Calculations on LaMg8Cu4 [I4/mmm] with r²SCAN yield a volume of 19.0 Å³/atom. With r2SCAN+rVV10, we obtain for C17H11NdO11 [#2] a volume of 9.8 Å³/atom. With r2SCAN+rVV10, we obtain for C8H10MnN4O6 [#14] a volume of 9.1 Å³/atom. With r2SCAN+rVV10, we obtain for C12H30O24Sm2 [#2] a volume of 9.4 Å³/atom. With r²SCAN, we obtain for Sc4Sb3Se [#65] a volume of 24.2 Å³/atom. Calculations on BaCaAg [#107] with r²SCAN yield a volume of 36.7 Å³/atom. Calculations on manganese(III) oxyhydroxide (MnO(OH)) [#62] with r2SCAN+U yield a volume of 8.8 Å³/atom. As measured, MnO(OH) (Pnma) has a volume of 8.72 Å³/atom (diffraction). With r²SCAN, we obtain for Hg3O(AsO4) [#14] a volume of 15.9 Å³/atom. Calculations on Ti5RhPd4 [#123] with r²SCAN yield a volume of 15.3 Å³/atom. Calculations on Ba7BiSb2O2 [I4/mmm] with r2SCAN+rVV10 yield a volume of 34.2 Å³/atom. Calculations on LaMgNi2 [#194] with r²SCAN yield a volume of 19.5 Å³/atom. Calculations on BaPdAl4 [Cmcm] with r²SCAN yield a volume of 21.3 Å³/atom.